Calculated properties

| Formula | Space group | Case | Method | V/N [Å3/atom] | measured |
|---|---|---|---|---|---|
| OsSe2 (osmium diselenide) | Pa-3 | (001) biaxial strain, ε = -2.4% | MACE-MPA-0 (machine-learned potential) | 17 | unstrained OsSe2 (Pa-3): volume = 17.52 Å³/atom (diffraction) |
| NiWSi4 | F222 | - | PBEsol | 13 | - |